* intermetallic AlRhCu$_{6}$ (P-6m2): DFT-PBEsol enthalpy of formation -0.09 eV per atom
* titanium tantalum niobium nitride TiTaNb$_{2}$N$_{4}$ (P4mm): DFT-PBEsol enthalpy of formation -1.34 eV per atom
* Ir3Sn2S2 (R-3m): DFT-r2SCAN enthalpy of formation -0.31 eV per atom
* intermetallic NbCu (P6$_{3}$/mmc): DFT-r2SCAN enthalpy of formation 0.57 eV per atom
* ordered InP$_{0.75}$As$_{0.25}$ (I-42m): DFT (LDA) enthalpy of formation -0.22 eV per atom
* hafnium tungsten ruthenium carbide HfWRuC (P-6m2): DFT-PBE (remark: doubtful: it includes the strain energy of another functional's geometry) enthalpy of formation -0.33 eV per atom
* TaRuCN (P3m1): r2SCAN+D3(BJ) (remark: doubtful: it includes the strain energy of another functional's geometry) enthalpy of formation 0.02 eV per atom
* intermetallic ZnIn$_{2}$ (Fm-3m): DFT-r2SCAN enthalpy of formation -0.01 eV per atom
* HgZn$_{2}$S$_{2}$Te (P3m1): DFT-r2SCAN (remark: doubtful: it includes the strain energy of another functional's geometry) enthalpy of formation -0.55 eV per atom
* Cs4IBr3 (Im-3m): DFT-PBEsol enthalpy of formation -1.84 eV per atom
* half-Heusler TaFeSb: TPSS enthalpy of formation -0.25 eV per atom
* Li$_{2}$Zn$_{2}$AsP (P-4m2), superlattice with a 1 + 1 repeat: PET-MAD-S 1.6+D3(BJ) (machine-learned potential) enthalpy of formation -0.67 eV per atom
* zirconium vanadium carbide ZrVC (R3m): DFT-r2SCAN enthalpy of formation -0.53 eV per atom
* intermetallic MoIrCo$_{2}$ (P4/mmm): DFT-r2SCAN (remark: doubtful: it includes the strain energy of another functional's geometry) enthalpy of formation 0.00 eV per atom
* half-Heusler TiNiSb: DFT-PBEsol enthalpy of formation -0.54 eV per atom
* ε-hafnium dihydride: PET-OMat-S (machine-learned potential) enthalpy of formation -0.51 eV per atom [lab value: formation enthalpy = -142 kJ/mol (H2 reaction calorimetry at 334 K)]
* intermetallic ScCu$_{2}$ (I4/mmm): DFT-PBE enthalpy of formation -0.26 eV per atom
* BGaP2 (P-4m2): DFT-PBE enthalpy of formation -0.18 eV per atom
* WP (tungsten phosphide) (P6$_{3}$/mmc): PET-MAD-S 1.6 (machine-learned potential) enthalpy of formation -0.35 eV per atom
* silver gold germanide Ag$_{2}$AuGe (F-43m): PBEsol+D3(BJ) (remark: doubtful: it includes the strain energy of another functional's geometry) enthalpy of formation 0.04 eV per atom
* intermetallic GaIn$_{2}$ (Fm-3m): DFT-r2SCAN enthalpy of formation 0.02 eV per atom
* antiperovskite La3AlN (Pm-3m): PET-MAD-S 1.6 (machine-learned potential) enthalpy of formation -0.91 eV per atom
* tungsten silicide WSi (Pm-3m): DFT-PBEsol enthalpy of formation 0.05 eV per atom
* A15 Nb$_{3}$Si: DFT (LDA) (remark: doubtful: it includes the strain energy of another functional's geometry) enthalpy of formation -0.41 eV per atom
* rock salt hafnium carbide: DFT-r2SCAN enthalpy of formation -1.14 eV per atom [lab value: formation enthalpy = -230.3 kJ/mol (B1, 298 K)]
* intermetallic AgIn$_{3}$ (P-3m1): DFT-PBEsol enthalpy of formation 0.04 eV per atom
* In4Sb3P (P-43m): DFT-PBEsol enthalpy of formation -0.07 eV per atom
* titanium indium nitride TiInN$_{2}$ (P4/nmm), superlattice with a 2 + 2 repeat: PET-MAD-S 1.6 (machine-learned potential) enthalpy of formation -0.82 eV per atom
* zirconium molybdenum nitride ZrMoN$_{2}$ (P-6m2): SevenNet-l3i5 (machine-learned potential) enthalpy of formation -0.97 eV per atom
* RhO$_{2}$ (rhodium dioxide) (P4$_{2}$/mnm): vdW-DF-C09 enthalpy of formation -1.05 eV per atom [lab value: formation enthalpy = -244.9 kJ/mol, or -0.8462 eV/atom (powder, 298.15 K, solid-state EMF cell)]
* potassium silver chloride KAg$_{3}$Cl$_{4}$ (Pm-3m): DFT-PBE enthalpy of formation -0.79 eV per atom
* ZrHfCN (P4/mmm): DFT-PBEsol enthalpy of formation -1.48 eV per atom